Simulation summary

Cd2 S3 Zn1 (I-4m2), (001) biaxial strain, ε = +1.5%
functional: AM05
average volume per atom: 23.6 Å^3/atom

InGa3O6 (Cm), at 3 GPa
functional: PBEsol
average volume per atom: 10.8 Å^3/atom

Pd1 Ru4 Si1 (P-6m2)
functional: PET-OMat-S (machine-learned potential)
average volume per atom: 14.0 Å^3/atom

Nb2 O5 (Pmmn)
functional: LDA
average volume per atom: 13.6 Å^3/atom
measured: Nb2 O5 (C2/c): volume = 11.91 Å³/atom (diffraction)

Ag (C2/m), (001) biaxial strain, ε = +2.4%
functional: rVV10
average volume per atom: 18.3 Å^3/atom
measured: unstrained Ag (Fm-3m): volume = 16.87 Å³/atom (diffraction)

Al4 Co1 Cu2 Pt1 (Cmmm), (100) biaxial strain, ε = -2%
functional: PBEsol
average volume per atom: 12.8 Å^3/atom

Ga1 Sb1, (001) biaxial strain, ε = -1%
functional: LDA
average volume per atom: 27.8 Å^3/atom

Al1 Mo1 W1 (Imm2), at 16 GPa
functional: PET-OMat-S (machine-learned potential)
average volume per atom: 14.7 Å^3/atom

Ga2 N5 Sc2 Y1 (I4mm)
functional: PBEsol
average volume per atom: 11.4 Å^3/atom

Cd2SeTe (P4/mmm), at 1.5 GPa
functional: PBEsol
average volume per atom: 24.3 Å^3/atom

Al1 B4 Ta1 (Pmmm)
functional: PBE
average volume per atom: 8.9 Å^3/atom

O4 Se1 Zr1 (P2/m), at 7.5 GPa
functional: PBEsol
average volume per atom: 11.7 Å^3/atom

Zr2InBiTe2 (P-4m2)
functional: PBEsol
average volume per atom: 24.4 Å^3/atom

Cd1 O2 Zn1 (Cm), (001) biaxial strain, ε = -2%
functional: PET-OMat-S+D3(BJ) (machine-learned potential)
average volume per atom: 14.0 Å^3/atom

TiMoN2 (P63/mmc), +2% biaxial strain in the (0001) plane
functional: MACE-MPA-0 (machine-learned potential)
average volume per atom: 10.1 Å^3/atom

Cd1 Mg3 S3 Te1 (P3m1), (0001) biaxial strain, ε = -1%
functional: PET-MAD-S 1.6+D3(BJ) (machine-learned potential)
average volume per atom: 25.1 Å^3/atom